Computed values

* La₃Nb₂O₁₄Y₃ [C2, no. 5]: MACE-MPA-0 (machine-learned potential) volume 14 Å³ per atom
* Cd₄STe₃ [P4̄3m, no. 215]: CHGNet 0.3.0+D3(BJ) (machine-learned potential) volume 32 Å³ per atom
* C₂GeSi₂Sn [Cm, no. 8]: GGA-PBE volume 16 Å³ per atom
* FeGe₂Ni [Pmn2₁, no. 31]: GGA-PBEsol volume 13 Å³ per atom
* Ge2SnSiO8 [P1]: GGA-PBEsol volume 17 Å³ per atom
* Cu3Au-type MnPt₃: GGA-PBEsol volume 15 Å³ per atom [expt.: volume = 14.83 Å³/atom (diffraction)]
* Hf4Ni4PbSi3 [P-43m]: GGA-PBEsol volume 16 Å³ per atom
* CGe₆Sn [Cm, no. 8]: GGA-PBEsol volume 21 Å³ per atom
* L10 NiPt [P4/mmm]: GGA-PBEsol volume 13 Å³ per atom
* Al₄Co₃Pt [P4/mmm, no. 123]: GGA-PBE volume 12 Å³ per atom
* Ba2SrTi3O9 [Cmmm]: GGA-PBEsol volume 12 Å³ per atom
* BrCdCl₃Zn [P3m1, no. 156]: PET-MAD-S 1.6+D3(BJ) (machine-learned potential) volume 24 Å³ per atom
* Hf2CN [P4/mmm]: LDA volume 12 Å³ per atom
* Li₂Sn₅ [P4/mbm, no. 127]: GGA-PBEsol volume 23 Å³ per atom [expt.: volume = 23.56 Å³/atom (diffraction)]
* AlLaO₆ScY [I4̄, no. 82]: GGA-PBEsol volume 11 Å³ per atom
* HfN₃WZr [Imm2, no. 44]: GGA-PBE volume 11 Å³ per atom